Computed values

1. ScCrAl5 (P4/mmm): DFT (r2SCAN) 450 nm reflectance 52 %, 550 nm reflectance 60 %, 633 nm reflectance 67 %, 650 nm reflectance 66 %
2. triclinic BaCaLaBiO$_{6}$ (P$\bar{1}$): r²SCAN shifted to the HSE06 gap refractive index in the long-wavelength limit 2.02, optical dielectric constant 4.08, 589 nm refractive index 2.08, long-wavelength refractive-index anisotropy 0.043, double refraction for 589 nm light 0.046, ν$_{d}$ 23
3. orthorhombic PuRuB$_{4}$ (Pbam): DFT (r2SCAN) C$_{44}$ 190 GPa, C$_{55}$ 206 GPa, C$_{66}$ 214 GPa
4. rhombohedral Eu$_{4}$N$_{2}$HBr (R$\bar{3}$m): DFT (r2SCAN) 450 nm reflectance 21 %, 550 nm reflectance 18 %, 633 nm reflectance 15 %, 650 nm reflectance 14 %
5. monoclinic MgFeGe$_{2}$O$_{6}$ (C2/c): r²SCAN+U shear modulus 63.7 GPa, elastic modulus (E) 165 GPa, Poisson coefficient 0.29, ρ$_{calc}$ 4.79 g/cm^3, B 128 GPa, A^U 0.39
6. orthorhombic La$_{2}$AlSn (Amm2): DFT (r2SCAN) C$_{11}$ 106 GPa, C$_{12}$ 36.4 GPa, C$_{13}$ 25.8 GPa, C$_{22}$ 85.7 GPa, C$_{23}$ 36.7 GPa, C$_{33}$ 109 GPa
7. rhombohedral Cs$_{2}$PaTe$_{3}$O$_{12}$ (R$\bar{3}$m): DFT (r2SCAN) Cs 5p PDOS per atom integrated over occupied states 6.0, band center ε_5p − E$_{F}$ of occupied Cs states -8.60 eV, Pa 6d PDOS per atom integrated over occupied states 1.6, band center ε_6d − E$_{F}$ of occupied Pa states -5.49 eV, Pa 5f PDOS per atom integrated over occupied states 1.5, band center ε_5f − E$_{F}$ of occupied Pa states -4.05 eV
8. monoclinic SrTh(PO$_{4}$)$_{2}$ (C2): DFT (r2SCAN) theoretical band-gap energy 5.41 eV
9. monoclinic HfZr$_{2}$NiPd$_{3}$As$_{4}$ (Pm): DFT (r2SCAN) Hf 5d PDOS per atom integrated over occupied states 3.0, band center ε_5d − E$_{F}$ of occupied Hf states -3.25 eV, Zr 4d PDOS per atom integrated over occupied states 3.1, band center ε_4d − E$_{F}$ of occupied Zr states -2.99 eV, Ni 3d PDOS per atom integrated over occupied states 8.9, band center ε_3d − E$_{F}$ of occupied Ni states -2.13 eV
10. SrCa2LaS4 (P2/m): DFT (r2SCAN) theoretical band-gap energy 0.00 eV
11. monoclinic Sb$_{3}$Se$_{4}$ (C2/m): r²SCAN+rVV10 450 nm reflectance 65 %, 550 nm reflectance 62 %, 633 nm reflectance 60 %, 650 nm reflectance 61 %
12. monoclinic DySCl (P2$_{1}$/c): DFT (r2SCAN) effective electron mass at 8° to the c direction 0.68 m₀, electron mass in a direction 8° away from the perpendicular to the b–c plane 1.7 m₀, electron effective mass along the b axis 3.7 m₀
13. Zr2IrSi (P21/m): DFT (r2SCAN) Im ε$_{inter}$ at ħω = 0.5 eV 75, Im ε$_{inter}$ at ħω = 0.75 eV 39, Im ε$_{inter}$ at ħω = 1 eV 31, Im ε$_{inter}$ at ħω = 1.25 eV 27, Im ε$_{inter}$ at ħω = 1.5 eV 26, Im ε$_{inter}$ at ħω = 2 eV 18
14. monoclinic Sr$_{2}$La$_{3}$Sn$_{4}$ (P2$_{1}$/c): DFT (r2SCAN) shortest Sn–Sn distance 3.03 Å, minimum lanthanum–tin bond distance d$_{min}$ 3.23 Å, minimum strontium–tin bond distance d$_{min}$ 3.50 Å
15. tetragonal Ca$_{2}$TiPt$_{4}$Ge$_{3}$ (P$\bar{4}$m2): DFT (r2SCAN) Im ε$_{inter}$ at ħω = 3 eV 9.4, Im ε$_{inter}$ at ħω = 5 eV 8.3
16. orthorhombic LuBiO$_{3}$ (Pnma): hybrid DFT (HSE06) theoretical smallest direct gap 3.96 eV, theoretical E$_{g}$^SOC 3.53 eV, theoretical direct gap E$_{g}$,dir with spin-orbit coupling included 3.53 eV
17. orthorhombic BaCa$_{4}$Mg$_{2}$ (Cmmm): DFT (r2SCAN) density of states at the Fermi level 1.11 per eV per atom
18. Ir2MoIn (P4/mmm): DFT (r2SCAN) average Bader charge of Ir -0.85 e, average Bader charge of Mo 1.00 e, average Bader charge of In 0.69 e
19. monoclinic TaNb$_{6}$W$_{3}$ (P2$_{1}$/m): DFT (r2SCAN) Ta 5d projected DOS at the Fermi level (states/eV per Ta atom) 1.00, Nb 4d projected DOS at the Fermi level (states/eV per Nb atom) 0.83, W 5d projected DOS at the Fermi level (states/eV per W atom) 0.70
20. orthorhombic LaZnAl (Ima2): DFT (r2SCAN) average Bader charge of La 1.26 e, average Bader charge of Zn -0.78 e, average Bader charge of Al -0.48 e
21. hexagonal LaPt$_{2}$ (P6/mmm): DFT (r2SCAN) Curie–Weiss θ 91 K
22. AgIn5Te8 (C2): r²SCAN+rVV10 theoretical band-gap energy 0.54 eV [lab value: AgIn5Te8 (alloy, I-42m): band gap 0.99 eV (UV-vis absorption)]
23. cubic Sr$_{6}$Sn$_{2}$NSe (Fm$\bar{3}$m): r²SCAN+rVV10 perceptual lightness L* 66, CIELAB a* (+ red, − green) -2, CIELAB yellow-blue coordinate b* 0.00, CIE 1976 a,b chroma 3
24. Cs2CuAuH6 (I4/mmm): DFT (r2SCAN) energy above hull (E$_{hull}$) 51 meV/atom, cohesive energy (E$_{coh}$) 2.43 eV/atom, ρ$_{calc}$ 4.93 g/cm^3, formation energy with SOC -0.172 eV/atom